Calculated properties

monoclinic ordered GeSe<sub>0.75</sub>S<sub>0.25</sub> [#6]; HSE06; theoretical band-gap energy 1.50 eV [measured: GeSe0.75S0.25 (alloy, Pnma): band gap 1.27 eV (nanostructure, diffuse reflectance)]
Na2Ba2O3 [R-3m]; HSE06; theoretical band-gap energy 4.16 eV
tetragonal barium lead telluride (BaPbTe<sub>2</sub>) [#141]; r2SCAN+rVV10; theoretical band-gap energy 1.76 eV
orthorhombic lanthanum lutetium oxide; HSE06; theoretical band-gap energy 6.36 eV [measured: optical gap 5.6 eV (at an unstated temperature, on a single crystal)]
trigonal calcium vanadium oxide (Ca<sub>5</sub>V<sub>4</sub>O<sub>15</sub>) [#150]; DD-RSH-CAM; theoretical band-gap energy 3.69 eV
K3NbTeS3 [Pm]; DD-RSH-CAM with spin-orbit coupling; theoretical band-gap energy 3.30 eV
rhombohedral Mg<sub>3</sub>SnTe<sub>2</sub>I<sub>4</sub> [#166]; G0W0 with spin-orbit coupling; theoretical band-gap energy 1.46 eV
cubic tellurium trioxide (TeO<sub>3</sub>) [#227]; HSE06; theoretical band-gap energy 2.25 eV [measured: TeO3 (VF3-type rhombohedral (phase I, beta-TeO3), R-3c): band gap 3.25 eV (powder)]